DFT results

- TiTa2C3 in Immm: WC calculated bandgap energy 0.00 eV
- trigonal ordered Mg0.5Hg0.5Te in P3m1: r2SCAN volume 34.7 Å^3/atom
- rhombohedral La2ZnTiO6 in R-3: B1WC calculated bandgap energy 4.65 eV; vs lab value: La2ZnTiO6 (P21/c): band gap = 3.9 eV (powder, diffuse reflectance)
- CuSn2 in Fm-3m, on the lattice of PdSn2: PBEsol calculated bandgap energy 0.00 eV
- rhombohedral TiZr5C3 in R3: PBEsol+DMFT max. long-lived d moment (PM state) 0.103 Bohr magnetons, maximum equal-time d-shell moment 1.539 Bohr magnetons, QP mass enhancement 1.025
- triclinic Cd2SnPbPSb3 in P1: PBEsol lattice parameter along the a axis 6.348 angstrom, lattice parameter b 6.422 angstrom, c 7.752 angstrom, mass density 6.065 g/cm^3, average nearest-neighbor distance ⟨d_NN⟩ 2.651 angstrom
- rhombohedral AgNi3AuSn in R3m: r²SCAN+rVV10 electronic DOS in a window of about ±0.4 eV centered on the Fermi energy 1.022 states/eV per atom
- rhombohedral BaNiF6 in R-3m: PET-OMAD-S (machine-learned potential) volume 13.4 Å^3/atom
- rhombohedral PbMgC2O6 in R-3, in the BaMgC2O6 lattice: PET-OMat-S (machine-learned potential) lowest zone-centre optic mode frequency (negative when imaginary) 68.40 cm^-1
- β-Ga2O3 in C2/m: LAK calculated bandgap energy 3.22 eV; vs lab value: band gap = 4.6 eV (beta, monoclinic, powder, 300 K, diffuse reflectance)
- Bi3SbO8 in P-1: r²SCAN+D3(BJ)-ATM (remark: doubtful) hole effective mass (harmonic mean over directions) 2.877 mₑ
- ZrSnO4 in P21/c: PBEsol K_0 200 GPa
- trigonal As5P3 in P3m1, +3% [11-20] uniaxial strain: r²SCAN+rVV10 electronic DOS in a window of about ±0.2 eV centered on the Fermi energy 0.132 states/eV per atom
- RaSrF2 in R-3m: PET-MAD-S 1.6 (machine-learned potential) ΔE_f -3.09 eV atom⁻¹
- trigonal HgMg3S2Te2 in P3m1: LDA conduction-band effective mass 0.12 mₑ
- monoclinic MnHgCl2 in C2/m: HSE06 (remark: doubtful: it relaxed to a cell whose proportions differ from the given one's by over 8%) volume 31.5 Å^3/atom